First-principles data

According to the study of doping limits (r²SCAN, against HSE06's band edges), LiBaSr2CuSc2O5Te2 in I-4m2 has a Fermi-level limit for hole doping, measured upward from the top of the valence band of -0.57 eV and an n-type doping limit below the conduction band minimum of 2.41 eV. According to r²SCAN+rVV10, (CH4)(S8)2 in P-4, no. 81 has an atomic volume of 23 Å3/atom. At the r²SCAN level, the (001) CaCoGe surface in P4/nmm, no. 129 (no spin) shows a specific surface energy of 0.5 J m⁻². According to r²SCAN+rVV10, PtSb2 in Pnnm, no. 58 has an atomic volume of 24 Å3/atom. In experiments on PtSb2 (Pa-3), the volume is 22.28 Å³/atom (diffraction). At the r²SCAN+U level, Li2MgMnSc2O6 in Fddd, no. 70 shows an elastic shear modulus of 90 GPa and a Young's modulus E of 222 GPa. At the HSE06 level, Nd3YSe6 in R3, no. 146 (remark: 4f levels left out) shows a theoretical minimum direct band gap of 3.04 eV and a theoretical fundamental gap including spin–orbit effects of 2.69 eV. At the r²SCAN+rVV10 level, SrTe in P63/mmc, no. 194 shows a magnetic moment of 0.0 Bohr magnetons per atom. According to HSE06, AgHfF7 in P21, no. 4 has a ΔEf of -2.5 eV/atom. At the r²SCAN+rVV10 level, Y2Ge3Te6 in C2/m, no. 12 shows a bulk modulus K of 40 GPa. At the a hydrogen-like model (on r²SCAN's band mass) level, the N vacancy in ZnGa2SnN4 in Cmc21, no. 36 (remark: a hydrogen-like estimate) shows a depth of the defect donor level below the conduction band edge (DD-RSH-CAM functional) of 0.02 eV. At the r²SCAN level, SrMnO3 in Pm-3m shows a largest site-resolved magnetic moment of 2.39 μ_B, a magnetisation μ0M of 0.00 T and an energetic preference for ferromagnetism over the lowest-lying alternative ordering of -101 meV per magnetic atom. In experiments on SrMnO3 (Pm-3m), the ordered moment is 2.6 μB (cubic, for Mn, 77 K). At the r²SCAN level, CoAlO3 in R3c, no. 161 shows a bulk modulus K of 265 GPa.